DFT results

DFT-r2SCAN gives ordered Mg₀.₅Zn₀.₅O (R3m) (biaxial ε∥ = -1.2%, (0001) plane) (remark: without LO-TO splitting) a highest-frequency Γ mode without LO–TO splitting of 565 cm-1.
DFT-PBEsol predicts that hexagonal close-packed nickel (biaxial ε∥ = +1.5%, (0001) plane) has a unit-cell edge length a of 2.483 Å, a cell length c of 3.968 Å, a crystal density of 9.196 g/cm^3, an avg. NN distance rNN of 2.448 Å, a shortest center-to-vertex distance in the Ni coordination polyhedron of 2.448 Å and a longest Ni–neighbour distance in the first coordination sphere of 2.483 Å. Experimentally, unstrained Ni (cubic, Fm-3m) has a density of 8.9 g/cm³ (293 K). Experimentally, unstrained Ni (hexagonal, P63/mmc) has a = 2.5, c = 4.09 Å (condensed from nickel vapour).
rev-vdW-DF2 predicts that Mn5FeSn2 (Amm2) has a density of states within about 0.2 eV of the Fermi energy of 0.873 states/eV per atom, a spin polarization near the Fermi level of 9.58 % and a largest single-site spin moment (m_max) of 1.720 μB.
DFT-PBEsol predicts that RhRu4 (R-3m) has a cell volume per atom of 13.4 Å3/atom.
DFT-PBEsol predicts that ordered AlAs₀.₅P₀.₅ (R3m) has a crystal density of 3.064 g/cm^3, an avg. NN distance rNN of 2.393 Å, a unit-cell edge length a of 3.942 Å, a cell length c of 19.32 Å and an average nearest-neighbor distance at the 4-coordinate As site of 2.439 Å.
DFT-r2SCAN gives a free-standing 2D crystal of ZrSnP₂Cl₂ (in the ZrTiP₂Cl₂ lattice) an avg. NN distance rNN of 2.406 Å, a geometric thickness (center to center of the outermost atoms) of 3.946 Å and an average nearest-neighbor distance at the 6-coordinate Sn site of 3.186 Å.
DFT-r2SCAN predicts that Ca2TiSiO6 (Fm-3m) has a heat of formation of -3.28 eV/atom.
MEAM (force field) gives MnFe2Co4Ni5 (Pmm2) a minimum optical phonon frequency ω_min at the Γ point (imaginary modes negative) of 97.51 cm-1.
PET-OMat-S (machine-learned potential) gives KCu₂BN₂ (I4/mmm) a cell volume per atom of 12.2 Å3/atom.
DFT-PBEsol gives RbCuO (I4/mmm) (I4/mmm starting geometry) a heat of formation of -0.93 eV/atom.
DFT (LDA) gives quartz (silicon dioxide) (P3₂21) (remark: doubtful: it includes the strain energy of another functional's geometry) a heat of formation of -3.04 eV/atom. Measurements on it find a formation enthalpy of -910.9 kJ/mol (298 K, Kubaschewski thermochemical tables).
DFT-PBEsol gives Cu2ScAlO4 (C2/m) (-0.5% uniaxial strain along [010]) an electron band mass of 0.67 m_e.